Computed values

compound; space group; measured; method; result
Ta2TiW; #123; -; DFT-r2SCAN; volume 17.1 Å³/atom
Nb6MoPt; Pm-3; -; DFT-r2SCAN; volume 17.5 Å³/atom
Bi2SbSc3; #71; -; r2SCAN+rVV10; "elastic constant (C44) 26.6 GPa; elastic constant (C55) 65.8 GPa; elastic constant (C66) 26.7 GPa"
AsSn5Te4; #79; -; r2SCAN+rVV10; states at Fermi level with spin-orbit coupling 0.36 per eV per atom
CO5Pr2; #63; -; r2SCAN shifted to the HSE06 gap; "refractive index at 589 nm (along a) 1.83; refractive index at 589 nm (along b) 1.92; refractive index at 589 nm (along c) 1.90"
Ca2MgWO6 (calcium magnesium tungstate); #87; Ca2MgWO6 (P21/c): volume = 11.60 Å³/atom (293 K, diffraction); DFT-r2SCAN; volume 11.6 Å³/atom
Sc5RhPd2; Pbam; -; DFT-r2SCAN; "mean Bader charge (Sc) 1.43 e; mean Bader charge (Rh) -2.76 e; mean Bader charge (Pd) -2.20 e"
La2S5SnZn; #36; -; DFT-r2SCAN; "gap slope with pressure -95.9 meV/GPa; computed gap slope with log volume 6.03 eV; computed least direct gap slope with log volume 5.25 eV; hydrostatic bulk modulus 62.9 GPa"